In4NSb3 (Amm2, #38) by DFT (LDA) → unit-cell parameter a 4.247 Å, cell parameter along the b axis 8.675 Å, length of lattice vector c 12.15 Å
AlInSe3 (R32, #155), (10-10) surface, 7.8 Å film by DFT-PBE → mean distance to the closest neighbouring atom 2.458 Å, z_max − z_min of the slab's atomic positions 7.905 Å, min. internuclear distance 2.369 Å
TiHfSe2Te2 (Pm, #6) by DFT (LDA) (remark: doubtful: it includes the strain energy of another functional's geometry) → ΔH_f -0.97 eV per atom
Ir3CaSrO8 (R3m, #160) by DFT (r2SCAN) → average DOS within approximately ±0.4 eV of the Fermi level 0.451 states/eV per atom
Mg2Zn4S3Te3 (Cm) by DFT (r2SCAN) → m_e* 0.22 m0
WReMoS3Se3, sheet by DFT-PBE (remark: doubtful) → work function Φ 4.24 eV
TiZrO4 (Pmc21, #26), neutral vacancy on the O sublattice (VO) (next to 2 Ti), 24-atom cell by DFT-PBE → theoretical maximum gap around the Fermi energy 2.655 eV, theoretical gap between the highest occupied and lowest unoccupied levels 0.381 eV; vs observed: undoped TiZrO4 (alloy, Pbcn): band gap = 3.65 eV (diffuse reflectance at room temperature)
CdZnSSe (I212121, #24) by PET-OMat-S (machine-learned potential) → mixing enthalpy with respect to P-4m2 Cd2SSe and P-4m2 Zn2SSe 6.181 meV per atom
Co2C (Pnnm, #58), (100) surface, 10.8 Å film by DFT (r2SCAN) (remark: doubtful) → work function Φ 4.38 eV
Sn2SSe3 (P3m1, #156), neutral vacancy on the Se sublattice (VSe) (site 2 of 3), 24-atom cell, from the pure elements by PBE+D3(BJ) → formation energy E_f 1.35 eV
Sn2S3Se (Ima2, #46), Te on the Se site (TeSe), 1 in 4 by DFT (LDA) (remark: doubtful) → substitution energy 0.57 eV
MoGeSi (I4mm, #107), (110) surface, 4.6 Å film by PBEsol+SOC → work function Φ 4.37 eV
Cd3STe2 (I-4m2, #119) by PET-MAD-S 1.6 (machine-learned potential) → ΔH_f -0.63 eV per atom
MgS (P63mc), Hg substituting for Mg (site 2 of 2), 1 in 16 by HSE06@PBE → theoretical maximum gap around the Fermi energy 3.777 eV, theoretical gap between the highest occupied and lowest unoccupied levels 3.777 eV
Pt2SnS6, two-dimensional crystal by DFT-PBEsol → E_vac − E_CBM 4.63 eV
zinc-blende ZnS by DFT-PBEsol → maximum phonon frequency at Γ (simulation cell) 323.5 1/cm